Computed values

ordered RhSbSe0.25S0.75 (R3), +3% biaxial strain in (0001), no Poisson relaxation | SCAN+rVV10 | theoretical energy gap: 0.9 eV
Mg3Al2O6 (R3m) | HSE06 | theoretical energy gap: 5.4 eV
Fe2Co3Pd4 (C2/m) | SevenNet-0 (machine-learned potential) (remark: doubtful: it relaxed to a cell whose proportions differ from the given one's by over 8%) | volume: 13 Å³ per atom
NiAs-type barium oxide, under 12 GPa | LDA | electron band mass: 0.45 m_0 [measured: BaO (phase not stated) at ambient pressure: electron mass = 0.59 m_e (600 K, Hall mobility)]
Au3PS4 (I-42m) | r²SCAN | density of states within about 0.2 eV of the Fermi energy: 0.040 states/eV per atom
Rh6CoNiAl8 (I4/mmm), under biaxial strain of +3% in the (001) plane | r2SCAN+rVV10 | density of states within about 0.4 eV of the Fermi energy: 0.370 states/eV per atom | energy relative to the unstrained structure: 26.23 meV/atom | mean in-plane stress σ∥ (positive = tensile): 10.66 GPa
Pb4SbBr5 (C2/m) | r²SCAN | theoretical smallest direct gap: 1.250 eV
Ag8SF6 (R-3) | HSE06 | theoretical smallest direct gap: 1.322 eV
Ge2BiIn3Te8 (Pm) | HSEsol | theoretical energy gap: 0.0 eV
ordered YSc0.5In0.5N2 (Cmmm) | HSE06 | a: 6.676 Å | unit-cell edge length b: 9.484 Å | unit-cell parameter c: 3.359 Å | density: 6.147 g cm⁻³ | average nearest-neighbor distance: 2.328 Å
Hf3VC3N (R3m) | PBEsol | volume: 11 Å³ per atom
GaAl3P3Bi (R3m) | HSE06 | electron band mass: 0.24 m_0
BaVNiP2 (I-4m2), under biaxial strain of +2% in the (001) plane | PBEsol | strain along the (001) plane normal: -1.973 %
Pt2ZnPb2 (P-3m1) | HISS+SOC | density of states within about 0.2 eV of the Fermi energy: 0.353 states/eV per atom
ST12 germanium, +1% biaxial strain in (001), no Poisson relaxation | GFN1-xTB (tight binding) | mh* (harmonic average over directions): 0.200 m_0 | energy relative to the unstrained structure: 2.296 meV/atom | mean in-plane stress σ∥ (positive = tensile): 1.594 GPa [measured: unstrained Ge (Fd-3m): hole mass = 0.3 m_e (density-of-states)]
Mo2Ru7Co (P3m1) | HSE06 (remark: doubtful) | E_form: 0.1 eV per atom
Rh2Al3 (P-3m1) | MACE-MPA-0 (machine-learned potential) | volume: 16 Å³ per atom
CuIn2Bi (R3m) | r²SCAN | a: 4.386 Å | unit-cell parameter c: 17.81 Å | density: 8.431 g cm⁻³ | average nearest-neighbor distance: 2.741 Å | shortest Bi–neighbor distance in the first coordination shell: 2.794 Å | distance from Bi to its farthest first-shell neighbor: 3.224 Å
CIF3 (Cmc21), -0.75% biaxial strain in the (010) plane | HSEsol | theoretical energy gap: 4.6 eV
Y4SnTe4 (C2/m), under biaxial strain of +1.5% in the (100) plane | PBEsol | volume: 32 Å³ per atom
LiAlO2 (P63/mmc), at 8 GPa | MS-B86bl | volume: 9 Å³ per atom [measured: LiAlO2 (P41212) at ambient pressure: volume = 10.52 Å³/atom (diffraction)]
TaPd (P4/nmm) | OFR2 | volume: 16 Å³ per atom
C6H6N2O2Te (P-1), under biaxial strain of -2% in the (001) plane | rVV10 | theoretical smallest direct gap: 2.039 eV
Sr4Te3S (Pm-3m) | r²SCAN | volume: 35 Å³ per atom
SnTeSe (Pmn21) | SCAN+rVV10 | volume: 31 Å³ per atom
CH7P7O4 (Pc) | r²SCAN | electron band mass: 2.57 m_0
vanadyl arsenate (P4/nmm) | SevenNet-0+D3(BJ) (machine-learned potential) | volume: 13 Å³ per atom [measured: VAsO5 (P21/c): volume = 11.92 Å³/atom (298 K, diffraction)]
magnesium titanate (R-3), R-3 configuration, 62% heteroatomic pairs | WC (remark: doubtful: it includes the strain energy of another functional's geometry) | energy per atom referenced to the R-3-ordered phase with 25% unlike pairs: 93.78 meV/atom
CsRbPtH4 (I-4m2), +1% [100] uniaxial strain | PET-OMAD-S (machine-learned potential) | volume: 22 Å³ per atom
Cd5MgS5Se (Cm) | r²SCAN | average Mg-site bond length (4 nearest neighbors): 2.486 Å
cobalt(II) selenide (R-3m), constrained to the MnSe lattice | PBEsol | net magnetic moment μ: 0.0 μB/atom
SrCuSn (P63/mmc) | vdW-DF-C09 (remark: doubtful: it relaxed to a cell whose proportions differ from the given one's by over 8%) | volume: 25 Å³ per atom